DFT results

Formula  Symmetry  Case  Method  Result  experimental value
Ru8GeSi7  P4/mmm  -  MS-B86bl  density of states N(E) averaged over approximately E<sub>F</sub> ± 0.4 eV 0.151 states/eV per atom  -
orthorhombic Mg<sub>4</sub>La<sub>2</sub>AuAg (110) surface  Amm2  8.0 Å thick layer  r2SCAN  average nearest-neighbor distance ⟨d<sub>NN</sub>⟩ 2.840 angstrom; film thickness measured between the outermost atomic centers 7.304 angstrom; shortest interatomic distance 2.698 angstrom  -
Ti5TaC5  P-1  neutral Ta interstitial, 33-atom cell, from the pure elements  r2SCAN  E<sub>f</sub> 5.03 eV  -
tetragonal WMo<sub>2</sub>Al  P4<sub>2</sub>/mmc  point defect Mo<sub>Al</sub> (q = 0), supercell size: 32 atoms  r2SCAN  density of states N(E) averaged over approximately E<sub>F</sub> ± 0.4 eV 0.485 states/eV per atom  -
Ta3V8Au  P3m1  -  SevenNet-0 (machine-learned potential)  bulk modulus K 193 GPa  -
tetragonal LaRhAsO  P4/nmm  point defect V<sub>Rh</sub> (q = 0), vs. pure elements, 32 atoms/cell  r2SCAN  E<sub>f</sub> 1.28 eV  -
InAlAs2  P3m1  Mg substituting for Al, 1 in 9  PET-OMAD-S+D3(BJ) (machine-learned potential)  substitution energy E<sub>sub</sub> 0.09 eV  -
BaPdCl4  Pbcn  -  HSE06  mean atomic volume 28.1 Å³ per atom  volume 27.02 Å³/atom (diffraction)
Al3As2Sb  P63mc  (10-10) surface, 10.7 Å film  r²SCAN+rVV10  calculated E<sub>g</sub> 1.16 eV  -
monoclinic Zr<sub>2</sub>Pt<sub>3</sub>Se<sub>10</sub>  C2/m  isolated sheet, number of layers: 2  HSE06+D3(BJ)  conduction band minimum below the vacuum level 4.54 eV  -
monoclinic Ti<sub>3</sub>CuAl<sub>2</sub>  P2/m  point defect V<sub>Al</sub> (q = 0) (site 2 of 3), supercell size: 24 atoms  HSE06  density of states N(E) averaged over approximately E<sub>F</sub> ± 0.4 eV 0.726 states/eV per atom  -
rhombohedral elemental ruthenium (0001) surface  R-3m  17.1 Å thick layer  r2SCAN  workfunction 5.01 eV  Ru (P63/mmc): work function 5.52 eV (single crystal, (0001) face, photoemission)
tetragonal MgZr<sub>3</sub>Co<sub>2</sub> (101) surface  P4/mmm  11.8 Å thick layer  PBEsol  average nearest-neighbor distance ⟨d<sub>NN</sub>⟩ 2.649 angstrom; film thickness measured between the outermost atomic centers 10.23 angstrom; shortest interatomic distance 2.462 angstrom  -
tetragonal PtPdNi<sub>6</sub>  P4/mmm  point defect Mn<sub>Pd</sub>, 1 in every 4 substituted  r2SCAN  substitution energy E<sub>sub</sub> -0.86 eV  -
tetragonal La<sub>2</sub>Au<sub>4</sub>Ga<sub>3</sub>Sb  P-4m2  point defect V<sub>Ga</sub> (q = 0) (5-fold site), vs. pure elements, 30 atoms/cell  PBEsol  E<sub>f</sub> 1.41 eV  -
monoclinic Cu<sub>2</sub>HgSnSe<sub>2</sub>Te<sub>2</sub>  C2  point defect In<sub>Sn</sub>, 25% In-doped  LDA  density of states N(E) averaged over approximately E<sub>F</sub> ± 0.4 eV 0.295 states/eV per atom  -